Simulation summary

Compound  Space group  System  Method  Result  measured
Y₃TaO₇  #63  -  PBE  a-axis lattice constant 7.454 Å; b lattice parameter 10.55 Å; length of lattice vector c 7.511 Å; density 6.295 g cm⁻³; average nearest-neighbour interatomic distance 2.104 Å; mean Ta–neighbor distance (6 nearest neighbors) 1.993 Å  -
TlIn₃N₄  #156  Al-on-In substitution (Al(In)) (site 2 of 3), substituted fraction x = 1/12  PBEsol  a-axis lattice constant 3.540 Å; length of lattice vector c 11.49 Å; mean distance between the dopant and its 4 nearest neighbours 1.957 Å; ΔV/V (per-atom volumes) -2.293 %  -
GeSi₃O₈  #10  Bi-on-Si substitution (Bi(Si)) (site 2 of 2), substituted fraction x = 1/12  PBE  a-axis lattice constant 4.368 Å; b lattice parameter 2.802 Å; length of lattice vector c 8.722 Å; mean distance between the dopant and its 6 nearest neighbours 2.134 Å; ΔV/V (per-atom volumes) 5.206 %  -
spinel CdIn2O4  Fd-3m  -  PBE  a-axis lattice constant 9.316 Å  a = 9.167 Å (spinel)
BiSb₃SeTe₅  #8  -  PBE+D3(BJ)  a-axis lattice constant 7.381 Å; b lattice parameter 4.262 Å; length of lattice vector c 19.94 Å  -
PtNiAl2  P4/mmm  -  PBEsol  a-axis lattice constant 2.970 Å; length of lattice vector c 5.909 Å; density 9.803 g cm⁻³; average nearest-neighbour interatomic distance 2.537 Å; minimum nearest-neighbour distance 2.504 Å  -
CoNi₃Si₈  #65  -  PBEsol  a-axis lattice constant 7.568 Å; b lattice parameter 10.70 Å; length of lattice vector c 3.790 Å  -
CsSbP₂O₈  #147  -  r²SCAN  a-axis lattice constant 4.846 Å; length of lattice vector c 9.242 Å  a = 4.825, c = 9.226 Å (293 K, diffraction)
HfZr4CN4  C2/m  -  LDA  a-axis lattice constant 5.563 Å; b lattice parameter 3.212 Å; length of lattice vector c 13.25 Å  -
InGa₄P₂As₃  #160  Pb-on-In substitution (Pb(In)), substituted fraction x = 1/4  PBE  a-axis lattice constant 4.071 Å; length of lattice vector c 50.12 Å; mean distance between the dopant and its 4 nearest neighbours 2.723 Å; ΔV/V (per-atom volumes) 1.283 %  -
In6Ga2Te3Se5  Pm  -  r2SCAN+D3(BJ)  a-axis lattice constant 7.053 Å; b lattice parameter 4.060 Å; length of lattice vector c 17.17 Å; density 5.424 g cm⁻³; average nearest-neighbour interatomic distance 2.633 Å; cell angle beta (conventional cell) 90.05 °  -
Hf₃Ti₅Si₈  #6  Al-on-Si substitution (Al(Si)) (site 8 of 8), 12.5% Al doping  PBEsol  a-axis lattice constant 8.350 Å; b lattice parameter 3.677 Å; length of lattice vector c 8.409 Å; mean distance between the dopant and its 9 nearest neighbours 2.653 Å; ΔV/V (per-atom volumes) 1.563 %  -